DFT results

Crystal; Symmetry; System; Method; Result; lab value
Pb3SeTe2; #164; -; PBE; "lattice constant a 4.560 Å; lattice constant c 11.17 Å; density 7.892 g/cm³; mean distance to the nearest neighbour 3.202 Å"; -
Sc; R-3m; +1% biaxial strain in the (0001) plane; PBEsol; "lattice constant a 3.288 Å; lattice constant c 23.00 Å; density 3.120 g/cm³; mean distance to the nearest neighbour 3.169 Å; shortest distance from Sc to its first shell of neighbours 3.156 Å; longest distance from Sc to its first shell of neighbours 3.288 Å"; unstrained Sc (hexagonal, P63/mmc): density 2.99 g/cm³ (298 K)
HfZrC2; R-3m; -1.5% biaxial strain in the (0001) plane; PBEsol; "lattice constant a 3.230 Å; lattice constant c 32.42 Å; density 9.989 g/cm³; mean distance to the nearest neighbour 2.299 Å; shortest distance from Zr to its first shell of neighbours 2.312 Å; longest distance from Zr to its first shell of neighbours 2.315 Å"; -
ordered Ba0.5Sr0.5TiO3; #25; -; PBE; "lattice constant a 3.959 Å; lattice constant b 7.917 Å; lattice constant c 4.103 Å; density 5.380 g/cm³; mean distance to the nearest neighbour 2.074 Å"; -
hexagonal-diamond Ge; #194; at a pressure of 3 GPa; PBEsol; "lattice constant a 3.942 Å; lattice constant c 6.497 Å; density 5.518 g/cm³; mean distance to the nearest neighbour 2.418 Å; shortest distance from Ge to its first shell of neighbours 2.418 Å; longest distance from Ge to its first shell of neighbours 2.431 Å"; "Ge (P63/mmc): a = 3.986, c = 6.577 Å (nanostructure, synchrotron X-ray diffraction); Ge (cubic, Fd-3m) at ambient pressure: density 5.323 g/cm³ (298 K)"
ordered In0.5Ga0.5As0.25Sb0.75; #160; -; PBE; "lattice constant a 4.469 Å; lattice constant c 43.94 Å; density 5.304 g/cm³; mean distance to the nearest neighbour 2.687 Å"; -
ZrS2; #225; -; PBEsol; "lattice constant a 6.190 Å; density 4.351 g/cm³; mean distance to the nearest neighbour 2.680 Å; shortest distance from Zr to another atom 2.680 Å"; ZrS2 (hexagonal, P-3m1): density 3.82 g/cm³ (theoretical density)
RuNiAl4; #139; -1% (001) biaxial strain; PBEsol; "lattice constant a 5.869 Å; lattice constant c 5.436 Å; density 4.747 g/cm³; mean distance to the nearest neighbour 2.481 Å; shortest distance from Ni to its first shell of neighbours 2.481 Å; longest distance from Ni to its first shell of neighbours 2.718 Å"; -
CuInGeSe4; #82; +1% (001) biaxial strain; r2SCAN; "lattice constant a 5.862 Å; lattice constant c 10.57 Å; density 5.183 g/cm³; mean distance to the nearest neighbour 2.424 Å; shortest distance from Se to its first shell of neighbours 2.385 Å; longest distance from Se to its first shell of neighbours 2.620 Å"; -
Mn2ZnGe2O7; #113; -; PBE+U; "lattice constant a 7.922 Å; lattice constant c 5.102 Å"; -
MnCoNi6; #123; +4.5% (001) biaxial strain; PBE; "lattice constant a 3.704 Å; lattice constant c 6.748 Å; density 8.358 g/cm³; mean distance to the nearest neighbour 2.490 Å; shortest distance from Ni to its first shell of neighbours 2.474 Å; longest distance from Ni to its first shell of neighbours 2.619 Å"; -
Ge2Si3C3Sn2; R3m; +2.4% biaxial strain in the (0001) plane; PBE; "lattice constant a 3.714 Å; lattice constant c 44.89 Å; density 4.672 g/cm³; mean distance to the nearest neighbour 2.124 Å; shortest distance from Ge to its first shell of neighbours 2.344 Å; longest distance from Ge to its first shell of neighbours 2.399 Å"; -